Q: What does r2SCAN+D4 give for (S4)(AsF6)2 (space group P-1)?
A: The ΔHf is -1.78 eV per atom.

Q: What does r2SCAN give for Co2Ta9S6 (space group P-62m)?
A: The D_calc is 10.63 g/cm^3, the energy above the convex hull of competing phases is -30 meV/atom, the cohesive energy of the solid is 6.64 eV per atom and the DOS at the Fermi level is 0.39 per eV per atom.

Task: estimate the r2SCAN+U linear response result for Fe3RhF12 (space group R-3c) (transition: Néel).
Answer: mean-field T_N from linear-response exchange constants 343 K, Curie-Weiss temperature from linear response -301 K, spin-wave bandwidth (linear response) 37 meV and spin-wave velocity (linear response) 12.7 km/s

Q: What does r2SCAN linear response give for CsFeO2 (space group P212121)?
A: The spin-wave bandwidth (linear response) is 190 meV, the Curie-Weiss temperature from linear response is -1577 K and the spin-wave velocity (linear response) is 61.5 km/s.

Task: estimate the r2SCAN+rVV10 result for MnSiN2 (space group P-4m2).
Answer: D_calc 4.48 g/cm^3, energy above the convex hull of competing phases 49 meV/atom and cohesive energy of the solid 5.51 eV per atom
When MnSiN2 (β-NaFeO2 type, Pna21) is measured, the density is 4.22 g/cm³ (directly measured, not X-ray).

Task: estimate the r2SCAN result for VMoOsB6 (space group P3m1) (no spin).
Answer: elastic shear modulus 242 GPa and Young's modulus E 577 GPa

Task: estimate the r2SCAN result for GdCoF6 (space group R-3).
Answer: total magnetic moment per atom 0.88 μB/atom

Q: What does r2SCAN give for RhBe2 (space group P-62m)?
A: The D_calc is 6.40 g/cm^3, the energy above the convex hull of competing phases is 287 meV/atom, the cohesive energy of the solid is 4.65 eV per atom and the DOS at the Fermi level is 0.25 per eV per atom.
As measured, RhBe2 (phase not stated) has a density of 6.775 g/cm³ (X-ray density).

Task: estimate the r2SCAN+U result for Pb4Fe3O8Cl (space group P4/mmm).
Answer: mean atomic volume 14.8 A^3/atom
As measured, Pb4Fe3O8Cl (P4mm) has a volume of 14.70 Å³/atom (diffraction).

Q: What does r2SCAN+rVV10 give for CaV3Sb4 (space group Fmmm)?
A: The ΔHf is -0.43 eV per atom.

Task: estimate the r2SCAN result for KPdOsCl7 (space group P42/mmc).
Answer: calculated Eg 0.30 eV

Q: What does HSE06 give for TlBSe2S (space group Cc)?
A: The calculated Eg is 1.59 eV.

Q: What does PBE give for MnFe3Co4 (space group Im-3m)?
A: The mean atomic volume is 11.6 A^3/atom.

Q: What does PBE give for Ni7Ga8 (space group R3)?
A: The ΔHf is -0.36 eV per atom.

Q: What does r2SCAN+rVV10 give for KSb2Se4 (space group P-1)?
A: The D_calc is 4.87 g/cm^3, the energy above the convex hull of competing phases is -3 meV/atom and the cohesive energy of the solid is 3.05 eV per atom.

Q: What does r2SCAN give for Mn2PdAu2 (space group I4/mmm)?
A: The bulk modulus K is 131 GPa.

Task: estimate the r2SCAN result for SrMo2O7 (space group Cmme).
Answer: elastic shear modulus 15.3 GPa and Young's modulus E 37 GPa

Q: What does r2SCAN give for purple bronze TlMo6O17?
A: The mean atomic volume is 15.6 A^3/atom.

Task: estimate the r2SCAN result for Gd2ScH3S3 (space group P-62m).
Answer: calculated Eg 1.88 eV

Task: estimate the r2SCAN result for Li4Ga3H12(BH4) (space group Cm).
Answer: mean atomic volume 10.5 A^3/atom

Q: What does PBE give for MgCu4Sn (space group F-43m)?
A: The ΔHf is -0.13 eV per atom.

Q: What does r2SCAN give for KC2N3 (space group R3)?
A: The ΔHf is -0.21 eV per atom.

Task: estimate the a learned potential, which relaxed it where DFT didn't result for Ba2FeReO6 (space group P63mc).
Answer: MLIP-relaxed volume 13.43 A^3/atom, formation energy E_f from a purely MLIP-based relaxation -2.399 eV per atom and energy above hull after MLIP-only relaxation 36 meV/atom

Q: What does r2SCAN give for NbCrNi2Sn2 (space group P63/mmc)?
A: The largest local moment is 3.21 Bohr magnetons, the Js is 0.39 T, the magnitude of the spin polarisation P at the Fermi energy is 34 % and the energy of the lowest non-ferromagnetic order relative to the ferromagnetic state is 23 meV per magnetic atom.

Task: estimate the r2SCAN+U result for ZnMn2FeO4 (space group Cmmm).
Answer: D_calc 5.81 g/cm^3 and energy above the convex hull of competing phases 53 meV/atom

Task: estimate the PBEsol+DMFT at 600 K result for ZnGa4TcTe8 (space group P-4) (double counting: following, kelvin: 600).
Answer: share of the density of states projected onto magnetic ions at the poorer edge of that gap 33 %

Q: What does r2SCAN+rVV10 give for Rb2PtN2 (space group Immm)?
A: The D_calc is 5.25 g/cm^3, the energy above the convex hull of competing phases is 261 meV/atom and the cohesive energy of the solid is 3.49 eV per atom.

Task: estimate the HSE06 result for MgPdF6 (space group R-3).
Answer: calculated Eg 4.27 eV

Q: What does r2SCAN+U+rVV10 give for FeNbO4 (space group C2/m)?
A: The largest local moment is 3.93 Bohr magnetons, the Js is 0.00 T and the energy of the lowest non-ferromagnetic order relative to the ferromagnetic state is -88 meV per magnetic atom.

Task: estimate the PBE0 result for Li3AlF6 (space group R3).
Answer: calculated Eg 11.58 eV

Q: What does r2SCAN+rVV10 give for GaTaO4 (space group I41md)?
A: The mean atomic volume is 10.8 A^3/atom.

Task: estimate the PBE result for ZrSe2 (space group P-3m1).
Answer: total magnetic moment per atom 0.00 μB/atom